First-principles data

According to r²SCANh, wurtzite aluminum nitride (structure relaxed at the r²SCAN level) has a calculated minimum vertical gap between the valence and conduction bands of 5.62 eV. As measured, it has a band gap of 6.2 eV (wurtzite, 298 K).
According to rev-vdW-DF2, zircon-type lutetium orthophosphate has a calculated minimum vertical gap between the valence and conduction bands of 5.93 eV. When LuPO4 (I41/amd) is measured, the optical gap is 8.6 eV (host exciton creation energy).
According to HSE06 hybrid DFT, 2-manganese tetraphosphide has a calculated minimum vertical gap between the valence and conduction bands of 1.74 eV. Experiment gives MnP4 (monoclinic 8-layer (8L), C2/c) a band gap of 0.28 eV (single crystal, thermal gap, twice the resistivity activation energy, resistivity vs temperature).
According to PBE0, chalcopyrite AgFeSe2 has a calculated minimum vertical gap between the valence and conduction bands of 2.51 eV.
According to HSE06 hybrid DFT, ferroelectric LiTaO3 in R3c (on the r2SCAN structure) has a calculated minimum vertical gap between the valence and conduction bands of 5.45 eV. Measurements on it find a smallest direct gap of 4.9 eV (298 K).
According to vdW-DF-cx, α-strontium orthophosphate has a calculated minimum vertical gap between the valence and conduction bands of 5.88 eV.
According to HSE06+D3, P2S8Zn3 in P-4n2 has a calculated minimum vertical gap between the valence and conduction bands of 3.42 eV. Experiment gives P2S8Zn3 (P-4n2) a band gap of 3.12 eV (optical).
According to HSE06 hybrid DFT, Ag2KS4Sb in I-42m (structure from r2SCAN with the rVV10 vdW correction) has a calculated minimum vertical gap between the valence and conduction bands of 2.07 eV.
According to an optimally tuned hybrid with spin-orbit coupling, caesium arsenide in P63cm (structure from r2SCAN with the rVV10 vdW correction) has a calculated minimum vertical gap between the valence and conduction bands of 0.91 eV.
At the PBE0 level, rhombohedral bismuth iodide shows a calculated minimum vertical gap between the valence and conduction bands of 3.94 eV. Experiment gives it a smallest direct gap of 1.96 eV (single crystal, spectroscopic ellipsometry).
At the G₀W₀@r²SCAN level, Mg3N4SiSr in I41/a (structure relaxed at the r²SCAN level) shows a calculated minimum vertical gap between the valence and conduction bands of 4.66 eV.
At the r²SCANh level, ZrTe3O8 in Ia-3 shows a calculated minimum vertical gap between the valence and conduction bands of 5.05 eV.
At the revPBE+D3 level, cubic hafnium(IV) nitride shows a calculated minimum vertical gap between the valence and conduction bands of 1.11 eV. Experimentally, it has a band gap of 1.8 eV (cubic Th3P4 type, nearly direct; spectroscopy combined with theory, soft X-ray spectroscopy).
According to r²SCANh, BaV2O6·H2O in P212121 has a calculated minimum vertical gap between the valence and conduction bands of 4.53 eV.
At the HSE06, corrected for spin-orbit coupling level, Cs3Bi2I6Cl3 in P-3m1 shows a calculated minimum vertical gap between the valence and conduction bands of 2.15 eV. Measurements on it find an optical gap of 2.07 eV.
At the SCAN level, double perovskite cesium sodium bismuth chloride shows a calculated minimum vertical gap between the valence and conduction bands of 4.25 eV.
According to r²SCANh, chalcopyrite ZnSiAs2 in I-42d has a calculated minimum vertical gap between the valence and conduction bands of 1.87 eV. Measurements on it find a smallest direct gap of 2.13 eV (300 K, A transition, electroreflectance).
At the B3LYP level, AuCdCsS2 in Cmme (structure from r2SCAN with the rVV10 vdW correction) shows a calculated minimum vertical gap between the valence and conduction bands of 3.73 eV.
At the r²SCAN0 level, CuNb3O8 in P21/c (on the r2SCAN structure) shows a calculated minimum vertical gap between the valence and conduction bands of 2.68 eV. As measured, it has a smallest direct gap of 1.45 eV (powder, optical absorption edge).
At the r²SCAN0 level, iridium diselenide in Pnma (structure relaxed at the r²SCAN level) shows a calculated minimum vertical gap between the valence and conduction bands of 1.71 eV.
At the PBE0 level, zinc chromite in Fd-3m shows a calculated minimum vertical gap between the valence and conduction bands of 5.37 eV.
According to B3LYP, NaLuS2 in R-3m (on the r2SCAN structure) has a calculated minimum vertical gap between the valence and conduction bands of 4.74 eV.
At the CAM-B3LYP level, cubic scandium(III) oxide (structure relaxed at the r²SCAN level) shows a calculated minimum vertical gap between the valence and conduction bands of 8.91 eV. In the lab, it shows a band gap of 6.3 eV (bixbyite).
At the r²SCAN0 level, hexagonal sodium antimonide in P63/mmc shows a calculated minimum vertical gap between the valence and conduction bands of 1.91 eV. Measurements on it find a band gap of 1.1 eV (α).
At the RPBE level, CaTa4O11 in P6322 shows a calculated minimum vertical gap between the valence and conduction bands of 3.65 eV. As measured, it has a band gap of 4.4 eV (powder).
At the PBE0 level, CdI2-type germanium diiodide in P-3m1 (structure from r2SCAN with the rVV10 vdW correction) shows a calculated minimum vertical gap between the valence and conduction bands of 3.25 eV. When it is measured, the band gap is 2.59 eV (optical measurement).
According to vdW-DF-cx, CuLa3O2S3 in Pnma has a calculated minimum vertical gap between the valence and conduction bands of 0.95 eV.
At the vdW-DF3-opt2 level, matlockite-type barium fluoride chloride in P4/nmm shows a calculated minimum vertical gap between the valence and conduction bands of 5.27 eV.
According to DFT (PBEsol), rock-salt calcium sulphide in Fm-3m has a calculated minimum vertical gap between the valence and conduction bands of 3.00 eV. As measured, it has a smallest direct gap of 5.34 eV (NaCl type, single crystal, 2 K, direct gap at X point).
At the DD-RSH-CAM level, pyrope (Al2Mg3O12Si3) (structure relaxed at the r²SCAN level) shows a calculated minimum vertical gap between the valence and conduction bands of 9.30 eV. Measurements on it find a band gap of 8.7 eV (pyrope, 300 K, normal-incidence specular reflectance).
At the HISS level, BaIn2La2S7 in Pbam (structure relaxed at the r²SCAN level) shows a calculated minimum vertical gap between the valence and conduction bands of 2.63 eV.
According to an optimally tuned hybrid, rock-salt calcia in Fm-3m (structure relaxed at the r²SCAN level) has a calculated minimum vertical gap between the valence and conduction bands of 6.80 eV. Measurements on it find a smallest direct gap of 6.88 eV (NaCl structure, 2 K, at X).